BrCsF$_2$ (R-3m, rhombohedral) (-1.5% biaxial strain in the (0001) plane) was studied in GGA-PBEsol, where its static dielectric constant equals 7.5.

CrMo$_3$Ru$_2$ (R-3m, rhombohedral) was studied in r2SCAN meta-GGA, where its density of states within about 0.4 eV of the Fermi level equals 0.715 states/eV per atom, its highest zone-centre vibration of the computed cell equals 385.8 cm⁻¹ and its energy of mixing from Cr2Ru and Mo2Ru in the Fd-3m structure equals 16.90 meV/atom.

Within GGA-PBEsol, AsB$_4$P$_2$Sb (R3m, rhombohedral) (at 3 GPa) is found to have a volume of 13.3 Å³ per atom.

Cu3Au-type Ni$_3$Sn was studied in PBEsol+DMFT, where its largest lasting moment of a d shell in the paramagnet equals 0.093 μB, its largest instantaneous moment of a d shell equals 0.986 μB and its mass enhancement of the quasiparticles equals 1.607.

Within optB88-vdW, C$_5$H$_3$ClN$_2$O$_2$ (P1, triclinic) (at 6 GPa) is found to have a volume of 9.2 Å³ per atom. As measured, C5H3ClN2O2 (P1) at ambient pressure has a volume of 11.50 Å³/atom (100 K, diffraction).

AlIr$_2$SrTa (I-4m2, tetragonal) (on the lattice of SrHfIr2Al) was studied in HSE06 hybrid DFT, where its density of states within about 0.2 eV of the Fermi level equals 0.520 states/eV per atom.

Within PET-MAD-S 1.6 (machine-learned potential), MoP$_2$V (Pmm2, orthorhombic) (1 + 1 superlattice) is found to have a shear modulus (Hill average) of 130.4 GPa, a Young's modulus (Hill average) of 315.9 GPa, a Poisson's ratio (Hill average) of 0.211, a longitudinal speed of sound in a polycrystal of 7.532 km/s, a transverse speed of sound in a polycrystal of 4.560 km/s and an elastic Debye temperature of 625.2 K.

Within Stillinger-Weber (force field), mercury(II) telluride (F-43m, cubic) is found to have a volume of 33.7 Å³ per atom. When it is measured, the volume is 34.01 Å³/atom (diffraction).

AsLi$_2$Tl (Fm-3m, cubic) was studied in GGA-PBEsol, where its formation energy equals -0.42 eV per atom.

MgN$_4$SnY$_2$ (I-42m, tetragonal) was studied in HSE12s, where its calculated band gap equals 2.33 eV.

AgAl$_2$LiSe$_4$ (I-42m, tetragonal) (+1.8% shear strain between [110] and [001]) was studied in AM05, where its calculated smallest direct gap equals 1.588 eV.

Within GGA-PBEsol, GaIrLi$_2$ (F-43m, cubic) is found to have a phonon-limited resistivity at 300 K of 6.7 μΩ cm.

Within TM, Al$_2$CuIr (P6$_3$mc, hexagonal) is found to have a density of states within about 0.2 eV of the Fermi level of 0.408 states/eV per atom.

Within r²SCAN+SOC, Co$_2$CuZr$_2$ (Immm, orthorhombic) is found to have a density of states within about 0.2 eV of the Fermi level of 0.850 states/eV per atom.

Within HSE06 hybrid DFT, Ag$_3$BiTe$_4$ (I4/mmm, tetragonal) is found to have a density of states within about 0.2 eV of the Fermi level of 0.491 states/eV per atom.

Within r2SCAN meta-GGA, kotulskite (PdTe) (P63/mmc) (+2.4% biaxial strain in the (10-10) plane, other dimensions held) is found to have a mean distance to the nearest neighbour of 2.825 Å, a shortest distance from Te to its first shell of neighbours of 2.825 Å and a longest distance from Te to its first shell of neighbours of 2.865 Å.